First-principles data

| Crystal | Space group | System | Method | Result | lab value |
|---|---|---|---|---|---|
| monoclinic La₆NO₅ | #12 | - | DFT (r2SCAN) | lattice constant a 6.331 Å; lattice constant b 10.97 Å; lattice constant c 6.337 Å; density 7.424 g/cm³; mean distance to the nearest neighbour 2.569 Å; β of the conventional cell 109.5 ° | - |
| tetragonal HfZr₄TiN₆ | #99 | Se(N) defect (site 6 of 6), 1 in 24 | DFT (r2SCAN) | lattice constant a 3.239 Å; lattice constant c 13.70 Å; mean distance from the doped site to its 6 nearest neighbours 2.496 Å; change in volume per atom 3.002 % | - |
| Cd3Hg2Te5 | Cm | As substituting for Te (next to 4 Cd), 1 in 15 | DFT (r2SCAN) | lattice constant a 7.977 Å; lattice constant b 23.07 Å; lattice constant c 4.607 Å; mean distance from the doped site to its 4 nearest neighbours 2.589 Å; change in volume per atom -1.759 % | - |
| ZrMn6Sn6 | P6/mmm | - | DFT (PBEsol) | lattice constant a 5.322 Å; lattice constant c 8.823 Å | a = 5.462, c = 8.992 Å (300 K, neutron powder diffraction) |